orthorhombic SiP (Cmc2₁) | r2SCAN+rVV10 | band-gap shift per unit pressure -189 meV/GPa | theoretical volume deformation potential of the band gap aV 4.54 eV | bulk modulus under hydrostatic loading 24.1 GPa
Ca₃NiMnO₆ (calcium nickel manganese oxide) (R3̄c) | r2SCAN+U | band-gap shift per unit pressure 14.6 meV/GPa | theoretical volume deformation potential of the band gap aV -1.94 eV | theoretical V(∂Eg^dir/∂V) -2.14 eV | fractional change in magnetic moment per fractional change in volume 0.27 | bulk modulus under hydrostatic loading 133 GPa
SnSb₆Te₁₀ (R3̄m) | r2SCAN+rVV10 | band-gap shift per unit pressure -119 meV/GPa | theoretical volume deformation potential of the band gap aV 3.61 eV | theoretical V(∂Eg^dir/∂V) 3.61 eV | bulk modulus under hydrostatic loading 30.3 GPa
K₂Nd₂IrO₇ (potassium neodymium iridium oxide) (R3̄c) | r2SCAN (remark: 4f levels left out; 4f moments left out) | band-gap shift per unit pressure -8.1 meV/GPa | theoretical volume deformation potential of the band gap aV 0.68 eV | theoretical V(∂Eg^dir/∂V) 0.93 eV | fractional change in magnetic moment per fractional change in volume 0.12 | bulk modulus under hydrostatic loading 84.3 GPa
K₂HfBr₂Cl₄ (C2/m) | r2SCAN+rVV10 | band-gap shift per unit pressure -88.5 meV/GPa | theoretical volume deformation potential of the band gap aV 1.42 eV | theoretical V(∂Eg^dir/∂V) 1.44 eV | bulk modulus under hydrostatic loading 16.0 GPa
BaGaF₅ (barium gallium fluoride) (P2₁2₁2₁) | r2SCAN | band-gap shift per unit pressure 70.3 meV/GPa | theoretical volume deformation potential of the band gap aV -3.06 eV | theoretical V(∂Eg^dir/∂V) -3.12 eV | bulk modulus under hydrostatic loading 43.6 GPa
BaCN₂ (R3̄m) | r2SCAN | band-gap shift per unit pressure 37.4 meV/GPa | theoretical volume deformation potential of the band gap aV -1.89 eV | theoretical V(∂Eg^dir/∂V) -3.46 eV | bulk modulus under hydrostatic loading 50.5 GPa [lab value: BaCN2 (tetragonal, I4/mcm): bulk modulus 69 GPa (powder, 300 K, high-pressure synchrotron X-ray diffraction in diamond anvil cell)]
MnW(PO₄)₂ (P2₁/m) | r2SCAN+U | band-gap shift per unit pressure -5.9 meV/GPa | theoretical volume deformation potential of the band gap aV 0.30 eV | theoretical V(∂Eg^dir/∂V) 0.05 eV | fractional change in magnetic moment per fractional change in volume 0.04 | bulk modulus under hydrostatic loading 50.4 GPa
SrYScTe₄ (strontium yttrium scandium telluride) (P2/m) | r2SCAN+rVV10 | band-gap shift per unit pressure -67.5 meV/GPa | theoretical volume deformation potential of the band gap aV 2.40 eV | theoretical V(∂Eg^dir/∂V) 2.40 eV | bulk modulus under hydrostatic loading 35.6 GPa
C16H18N2O9 (P1) | r2SCAN+rVV10 | band-gap shift per unit pressure -282 meV/GPa | theoretical volume deformation potential of the band gap aV 4.07 eV | theoretical V(∂Eg^dir/∂V) 3.18 eV | bulk modulus under hydrostatic loading 14.5 GPa
Sr2TeS (P63/mmc) | r2SCAN+rVV10 | band-gap shift per unit pressure -60.1 meV/GPa | theoretical volume deformation potential of the band gap aV 2.65 eV | theoretical V(∂Eg^dir/∂V) 1.83 eV | bulk modulus under hydrostatic loading 44.0 GPa
Ag2ScAlSe4 (Pmn21) | r2SCAN+rVV10 | band-gap shift per unit pressure -17.3 meV/GPa | theoretical volume deformation potential of the band gap aV 0.80 eV | theoretical V(∂Eg^dir/∂V) 0.80 eV | bulk modulus under hydrostatic loading 46.6 GPa
manganoquadratite (AgMnAsS₃) | r2SCAN | band-gap shift per unit pressure -61.5 meV/GPa | theoretical volume deformation potential of the band gap aV 2.99 eV | theoretical V(∂Eg^dir/∂V) 2.99 eV | fractional change in magnetic moment per fractional change in volume 0.12 | bulk modulus under hydrostatic loading 48.6 GPa
RbSmSe₂ (rubidium samarium selenide) (R3̄m) | r2SCAN+rVV10 (remark: 4f levels left out) | band-gap shift per unit pressure -53.3 meV/GPa | theoretical volume deformation potential of the band gap aV 2.13 eV | theoretical V(∂Eg^dir/∂V) 2.24 eV | bulk modulus under hydrostatic loading 40.0 GPa
La₄Cu₃MoO₁₂ (lanthanum copper molybdenum oxide) (P2₁/m) | r2SCAN | band-gap shift per unit pressure -1.4 meV/GPa | theoretical volume deformation potential of the band gap aV 0.17 eV | theoretical V(∂Eg^dir/∂V) 0.16 eV | fractional change in magnetic moment per fractional change in volume 0.18 | bulk modulus under hydrostatic loading 115 GPa
SrCuRuO₆ (strontium copper ruthenium oxide) (C2) | r2SCAN | band-gap shift per unit pressure -5.6 meV/GPa | theoretical volume deformation potential of the band gap aV 0.46 eV | theoretical V(∂Eg^dir/∂V) 0.46 eV | fractional change in magnetic moment per fractional change in volume 0.01 | bulk modulus under hydrostatic loading 82.0 GPa
Zn2In2O5 (P63/mmc) | r2SCAN | band-gap shift per unit pressure 20.3 meV/GPa | theoretical volume deformation potential of the band gap aV -3.10 eV | theoretical V(∂Eg^dir/∂V) -3.10 eV | bulk modulus under hydrostatic loading 153 GPa
Ba₂SrWO₆ (barium strontium tungsten oxide) (Fm3̄m) | r2SCAN | band-gap shift per unit pressure 16.1 meV/GPa | theoretical volume deformation potential of the band gap aV -1.87 eV | theoretical V(∂Eg^dir/∂V) -1.92 eV | bulk modulus under hydrostatic loading 116 GPa
Ba₂V₂O₇ (barium vanadium oxide) (P1̄) | r2SCAN | band-gap shift per unit pressure 12.1 meV/GPa | theoretical volume deformation potential of the band gap aV -0.54 eV | theoretical V(∂Eg^dir/∂V) -0.19 eV | bulk modulus under hydrostatic loading 44.6 GPa
BaCaCoF₆ (barium calcium cobalt fluoride) (P3̄1c) | r2SCAN+U | band-gap shift per unit pressure -15.0 meV/GPa | theoretical volume deformation potential of the band gap aV 0.86 eV | theoretical V(∂Eg^dir/∂V) 0.75 eV | fractional change in magnetic moment per fractional change in volume -0.01 | bulk modulus under hydrostatic loading 57.6 GPa
SrRuTeO₆ (P312) | r2SCAN | band-gap shift per unit pressure -5.0 meV/GPa | theoretical volume deformation potential of the band gap aV 0.46 eV | theoretical V(∂Eg^dir/∂V) 0.46 eV | fractional change in magnetic moment per fractional change in volume 0.06 | bulk modulus under hydrostatic loading 91.7 GPa
Ag2RuO2F4 (C2/m) | r2SCAN+rVV10 | band-gap shift per unit pressure -0.7 meV/GPa | theoretical volume deformation potential of the band gap aV 0.02 eV | theoretical V(∂Eg^dir/∂V) 0.27 eV | bulk modulus under hydrostatic loading 25.9 GPa
Sr5CaS6 (C2/m) | r2SCAN+rVV10 | band-gap shift per unit pressure -37.6 meV/GPa | theoretical volume deformation potential of the band gap aV 2.09 eV | theoretical V(∂Eg^dir/∂V) 1.55 eV | bulk modulus under hydrostatic loading 55.5 GPa
Ba(ClO₃)₂·H₂O (C2/c) | r2SCAN | band-gap shift per unit pressure -27.9 meV/GPa | theoretical volume deformation potential of the band gap aV 0.96 eV | theoretical V(∂Eg^dir/∂V) 1.14 eV | bulk modulus under hydrostatic loading 34.3 GPa
NaLaP₂O₇ (Pnma) | r2SCAN | band-gap shift per unit pressure 86.2 meV/GPa | theoretical volume deformation potential of the band gap aV -5.74 eV | theoretical V(∂Eg^dir/∂V) -5.74 eV | bulk modulus under hydrostatic loading 66.6 GPa
NaGe₂N₃ (Cmc2₁) | r2SCAN | band-gap shift per unit pressure 60.7 meV/GPa | theoretical volume deformation potential of the band gap aV -9.25 eV | theoretical V(∂Eg^dir/∂V) -8.58 eV | bulk modulus under hydrostatic loading 152 GPa
(NH₄)₂VF₅ (Pnma) | r2SCAN+U+rVV10 | band-gap shift per unit pressure -1.1 meV/GPa | theoretical volume deformation potential of the band gap aV 0.05 eV | theoretical V(∂Eg^dir/∂V) -0.02 eV | fractional change in magnetic moment per fractional change in volume 0.03 | bulk modulus under hydrostatic loading 42.4 GPa
SrGa₂S₄ (strontium gallium sulfide) (I422) | r2SCAN | band-gap shift per unit pressure -6.8 meV/GPa | theoretical volume deformation potential of the band gap aV 0.25 eV | theoretical V(∂Eg^dir/∂V) -0.20 eV | bulk modulus under hydrostatic loading 37.4 GPa
In₂Te₂Se (Cc) | r2SCAN+rVV10 | band-gap shift per unit pressure -20.4 meV/GPa | theoretical volume deformation potential of the band gap aV 0.48 eV | theoretical V(∂Eg^dir/∂V) 0.48 eV | bulk modulus under hydrostatic loading 23.5 GPa
Ruddlesden-Popper SrLa₂Al₂O₇ | r2SCAN | band-gap shift per unit pressure -5.0 meV/GPa | theoretical volume deformation potential of the band gap aV 0.87 eV | theoretical V(∂Eg^dir/∂V) 1.90 eV | bulk modulus under hydrostatic loading 176 GPa [lab value: bulk modulus 137 GPa]
Sr₂NF (R3m) | r2SCAN | band-gap shift per unit pressure 62.0 meV/GPa | theoretical volume deformation potential of the band gap aV -3.39 eV | theoretical V(∂Eg^dir/∂V) -3.59 eV | bulk modulus under hydrostatic loading 54.6 GPa
C₂₄H₁₆F₄I₂N₂ (P1̄) | r2SCAN+rVV10 | band-gap shift per unit pressure -44.1 meV/GPa | theoretical volume deformation potential of the band gap aV 0.52 eV | theoretical V(∂Eg^dir/∂V) 0.36 eV | bulk modulus under hydrostatic loading 11.8 GPa